Crystal	Space group	Case	Method	Remark	Result	experiment
NaNiF3	Pnma	-	HSE06	-	computed electronic band gap 6.28 eV	-
Cu<sub>3</sub>MnCr<sub>4</sub>O<sub>12</sub>	Im-3, #204	-	r2SCAN	-	maximum atomic magnetic moment μ<sub>max</sub> 4.51 μ_B; μ<sub>0M</sub> 0.00 T; abs(P(E<sub>F</sub>)) 0.00 %; ferromagnetic stabilization energy relative to the lowest competing magnetic order -60 meV per magnetic atom	-
AgHf<sub>2</sub>O<sub>3</sub>(BO<sub>3</sub>)	C2/c, #15	-	r2SCAN	-	magnetic moment 0.00 μB/atom	-
MgSiO<sub>3</sub>	P6<sub>3</sub>/mmc, #194	no spin	r2SCAN	-	cell volume per atom 9.3 Å³ per atom	MgSiO3 (Pbca): volume = 10.39 Å³/atom (diffraction)
Mn4GaGe	P4/nmm	(100) surface	r2SCAN	-	work function φ 4.42 eV	-
Nb<sub>3</sub>F<sub>2</sub>	C2/m, #12	no spin	r2SCAN	-	ΔH<sub>f</sub> -1.62 eV/atom	-
BaNi3Ir2O12	P-3	-	r2SCAN	-	cell volume per atom 11.8 Å³ per atom	-
Mn2CuAl	Fm-3m	-	r2SCAN	-	noncollinear stabilization energy relative to the most stable collinear configuration 74.8 meV per magnetic atom; energy gain of noncollinear order at fixed geometry 68.8 meV per magnetic atom; noncoplanar stabilization energy relative to the most stable coplanar or collinear spin configuration 0.0 meV per magnetic atom; energy lowering from the trial's own spin structure to the most stable one found, whether collinear or non-collinear 74.8 meV per magnetic atom; angle between moments on the nearest non-collinearly aligned neighbours 99 degrees; net magnetization per magnetic atom after relaxation of the spin directions 2.36 μ_B	-
Sr<sub>3</sub>AlWN<sub>5</sub>	P2<sub>1</sub>, #4	-	r2SCAN	-	cell volume per atom 16.7 Å³ per atom	-
NiGaO<sub>3</sub>	Pnma, #62	-	r2SCAN+U	the magnetic order is undecided	maximum atomic magnetic moment μ<sub>max</sub> 1.70 μ_B; μ<sub>0M</sub> 0.08 T; abs(P(E<sub>F</sub>)) 100 %; ferromagnetic stabilization energy relative to the lowest competing magnetic order -8 meV per magnetic atom	-
HgGeSb<sub>2</sub>	I-42d, #122	(101) slab	r2SCAN+rVV10	-	work function φ 4.48 eV	-
YCr<sub>2</sub>SiC	Cmcm, #63	-	r2SCAN	-	maximum atomic magnetic moment μ<sub>max</sub> 1.86 μ_B; μ<sub>0M</sub> 0.00 T; abs(P(E<sub>F</sub>)) 0.00 %; ferromagnetic stabilization energy relative to the lowest competing magnetic order -227 meV per magnetic atom	-
triclinic Ni2SnRuO6	P-1	-	r2SCAN+U+rVV10	the magnetic order is undecided	magnetic moment 0.00 μB/atom	-
Li<sub>3</sub>MnO<sub>4</sub>	Pnma, #62	-	r2SCAN+U	-	ρ<sub>calc</sub> 2.75 g cm⁻³; decomposition energy (negative if stable) 67 meV per atom	-
Mn<sub>4</sub>AlB<sub>5</sub>O<sub>12</sub>Te	I-4, #82	-	r2SCAN+U	-	cell volume per atom 11.4 Å³ per atom	-
Cr<sub>3</sub>Mn<sub>2</sub>	I4/mmm, #139	(100) slab	r2SCAN+rVV10	-	γ<sub>surf</sub> 2.21 J/m2	-
YFePdAs<sub>2</sub>	P3m1, #156	-	r2SCAN	-	maximum atomic magnetic moment μ<sub>max</sub> 3.06 μ_B; μ<sub>0M</sub> 0.00 T; abs(P(E<sub>F</sub>)) 0.00 %; ferromagnetic stabilization energy relative to the lowest competing magnetic order -133 meV per magnetic atom	-
zinc-blende CdTe	F-43m, #216	temperature: 300	r2SCAN+rVV10	-	κ<sub>L</sub> along c at room temperature (r2SCAN-BTE) 5.60 W/m·K	thermal conductivity = 0.06 W/(cm K) (zincblende)
Sr<sub>3</sub>O<sub>2</sub>(SO<sub>4</sub>)	P-1, #2	-	r2SCAN	-	ρ<sub>calc</sub> 4.30 g cm⁻³; decomposition energy (negative if stable) 67 meV per atom; cohesive energy 5.12 eV/atom	-
TiTcO<sub>4</sub>	P1, #1	-	r2SCAN+U	-	shear modulus of elasticity 102 GPa; Young's modulus (Y) 268 GPa	-
Ca<sub>2</sub>Fe<sub>2</sub>As<sub>3</sub>P	Pm, #6	-	r2SCAN	-	maximum atomic magnetic moment μ<sub>max</sub> 2.70 μ_B; μ<sub>0M</sub> 0.00 T; abs(P(E<sub>F</sub>)) 0.00 %; ferromagnetic stabilization energy relative to the lowest competing magnetic order -267 meV per magnetic atom	-
InGaS<sub>3</sub>	P6<sub>1</sub>, #169	-	r2SCAN+rVV10	-	ρ<sub>calc</sub> 4.00 g cm⁻³; decomposition energy (negative if stable) 6 meV per atom; cohesive energy 3.76 eV/atom	-
Sc<sub>3</sub>Se<sub>3</sub>S	Cm, #8	-	r2SCAN+rVV10	-	ΔH<sub>f</sub> -2.04 eV/atom	-
La<sub>2</sub>YFe<sub>4</sub>Rh<sub>2</sub>Si<sub>6</sub>	I4/mmm, #139	-	r2SCAN	-	cell volume per atom 16.8 Å³ per atom	-
WFe3P2	Pmn21	-	r2SCAN with spin-orbit coupling, self-consistent	-	MAE per unit volume K in r2SCAN with self-consistent spin-orbit coupling 3.45 MJ/m³; MCA energy per magnetic atom calculated self-consistently with r²SCAN 0.748 meV	-
MoNiIrSi<sub>2</sub>	P-1, #2	-	r2SCAN	-	ρ<sub>calc</sub> 10.05 g cm⁻³; decomposition energy (negative if stable) 100 meV per atom; cohesive energy 5.85 eV/atom; DOS at E<sub>F</sub> 0.53 per eV per atom	-
V<sub>3</sub>Ga<sub>2</sub>N	P4<sub>1</sub>32, #213	-	r2SCAN	-	ρ<sub>calc</sub> 7.22 g cm⁻³; cohesive energy 4.77 eV/atom; DOS at E<sub>F</sub> 0.454 per eV per atom	density = 7.01 g/cm³ (cubic, calculated from lattice parameter)
YMo2N5	C2	-	r2SCAN	-	ρ<sub>calc</sub> 4.47 g cm⁻³; cohesive energy 5.68 eV/atom	-
HoGaBr6	R-3m	-	r2SCAN+rVV10	4f levels left out	computed electronic band gap 2.99 eV	-
ScMg<sub>2</sub>Si<sub>2</sub>	P4/mbm, #127	-	r2SCAN	-	ρ<sub>calc</sub> 2.55 g cm⁻³; decomposition energy (negative if stable) 260 meV per atom; cohesive energy 3.57 eV/atom; DOS at E<sub>F</sub> 0.42 per eV per atom	-
MnSe<sub>2</sub>	Pnnm, #58	-	r2SCAN+rVV10	-	ρ<sub>calc</sub> 5.37 g cm⁻³; decomposition energy (negative if stable) 80 meV per atom; cohesive energy 3.55 eV/atom	-
Ag<sub>3</sub>CuHf<sub>2</sub>O<sub>6</sub>	P6<sub>3</sub>, #173	-	r2SCAN	-	ρ<sub>calc</sub> 8.04 g cm⁻³; cohesive energy 5.48 eV/atom	-